First-principles data

ZnAl2O4 spinel (Fd-3m); QSGW; calculated band gap E<sub>g</sub>: 7.99 eV
Pd<sub>6</sub>SiC<sub>2</sub> (P-6); PET-MAD-S 1.6 (machine-learned potential); enthalpy of formation: 0.25 eV/atom
Cs2US4 (I4/mmm); GAM; bulk modulus B: 26 GPa
Ti<sub>2</sub>Ge (I4/mcm); PET-MAD-S 1.6 (machine-learned potential); enthalpy of formation: -0.60 eV/atom
Pt<sub>2</sub>Ni<sub>3</sub>Al<sub>5</sub> (P2/m), +2.4% strain applied along the [001] axis; r²SCAN; atomic volume: 12.9 Å^3/atom
Co<sub>3</sub>Ni<sub>4</sub> (I4/mmm); PBEsol; magnetization M: 1.03 μB per atom
CuHg2AlSe4 (Cm), +2% uniaxial strain along [001], other dimensions held; SG4; calculated band gap E<sub>g</sub>: 0.00 eV
ScSe<sub>3</sub> (Cmcm), uniaxially strained by +2.4% along [010], zero transverse strain; LDA; average DOS within approximately ±0.2 eV of the Fermi level: 0.192 states/eV per atom
IrCo<sub>8</sub> (I4/mmm), P = 12 GPa; PBEsol; atomic volume: 10.4 Å^3/atom
Sn<sub>3</sub>Pb<sub>3</sub>STe<sub>5</sub> (Cm); WC; calculated direct band gap: 0.231 eV
MnHfF<sub>6</sub> (Fm-3m), up-up-down-down magnetic structure; r²SCAN; maximum local spin moment: 4.535 μB
B<sub>4</sub>PAsSb<sub>2</sub> (Amm2); vdW-DF2; conduction-band effective mass: 0.47 mₑ
RuYF6 (R-3m); PBEsol; lowest zone-center optical phonon frequency (negative if imaginary): -98.11 cm-1
Hf<sub>2</sub>TiPd<sub>4</sub>Bi<sub>4</sub> (Pm); PET-OMAD-S (machine-learned potential); lowest zone-center optical phonon frequency (negative if imaginary): 42.31 cm-1
C14 TaCo<sub>2</sub> (P6<sub>3</sub>/mmc), (0001)-plane biaxial strain: -0.5%; EAM (force field); atomic volume: 12.9 Å^3/atom [experiment: unstrained TaCo2 (Fd-3m): volume 12.59 Å³/atom (diffraction)]
Co<sub>4</sub>Ni<sub>5</sub> (I4/mmm); EAM (force field); lowest zone-center optical phonon frequency (negative if imaginary): 172.4 cm-1
thortveitite-type Sc2Ge2O7 (C2/m); r²SCAN (remark: doubtful); direction-averaged hole mass m<sub>h</sub> (harmonic mean): 3.939 mₑ
ordered Ta<sub>0.75</sub>Nb<sub>0.25</sub> (Cmcm), [001]–[100] shear strain: +3.38%; r²SCAN; average DOS within approximately ±0.2 eV of the Fermi level: 1.258 states/eV per atom; elastic strain energy: 4.477 meV atom⁻¹; shear stress τ: 2.296 GPa
V<sub>5</sub>Ag<sub>7</sub> (C2/m); PET-OMat-S (machine-learned potential); bulk modulus B: 97 GPa
PdNiCuSn (Pmmm), [001]–[010] shear strain: +3.6%; optB86b-vdW; average DOS within approximately ±0.2 eV of the Fermi level: 0.441 states/eV per atom; Fermi-surface average of v<sub>F</sub>: 5.786 10⁵ m/s; elastic strain energy: 2.980 meV atom⁻¹; shear stress τ: 1.971 GPa
Tl4RuO4 (C2/m); r²SCAN; atomic volume: 20.9 Å^3/atom
ZnAl<sub>2</sub>Te<sub>4</sub> (zinc aluminum telluride) (P-42m); r²SCAN+rVV10 (remark: doubtful: it includes the strain energy of another functional's geometry); enthalpy of formation: -0.54 eV/atom
VOCl<sub>2</sub> (vanadium(IV) oxychloride) (C2/m); PBEsol+DMFT; max. long-lived d moment (PM state): 1.050 μB; maximum equal-time d-shell moment: 1.648 μB
cubic titanium dihydride, uniaxially strained by +2% along [110], zero transverse strain; PET-MAD-S 1.6 (machine-learned potential); lowest zone-center optical phonon frequency (negative if imaginary): 1098 cm-1
Zr<sub>8</sub>Cu<sub>2</sub>GaPd (P422); rMS-RPBEl; average DOS within approximately ±0.4 eV of the Fermi level: 1.229 states/eV per atom
W<sub>2</sub>SO<sub>5</sub> (P4mm); WC; calculated direct band gap: 0.328 eV
TiNi<sub>3</sub> (Fm-3m); RPA@PBEsol (remark: doubtful: it includes the strain energy of another functional's geometry); enthalpy of formation: -0.25 eV/atom [experiment: TiNi3 (P63/mmc): formation enthalpy -138.8 kJ/mol (298 K)]
Cr<sub>3</sub>PtN (P-4m2); HSE06; average DOS within approximately ±0.4 eV of the Fermi level: 0.373 states/eV per atom; maximum local spin moment: 2.614 μB
Cr<sub>2</sub>NiB<sub>2</sub> (Immm); PBEsol; atomic volume: 8.6 Å^3/atom
Zn<sub>2</sub>Si<sub>2</sub>P<sub>3</sub>Sb (C2), lattice fixed to that of Zn<sub>2</sub>Si<sub>2</sub>P<sub>3</sub>As; PBEsol; conduction-band effective mass: 0.29 mₑ
AgGaSe<sub>2</sub> (silver gallium diselenide) (Cm); PBEsol; average DOS within approximately ±0.4 eV of the Fermi level: 0.216 states/eV per atom; energy relative to the I-42d ordering: 116.8 meV atom⁻¹
Ni3AgCuGa3 (Pmm2); LDA; average DOS within approximately ±0.2 eV of the Fermi level: 0.491 states/eV per atom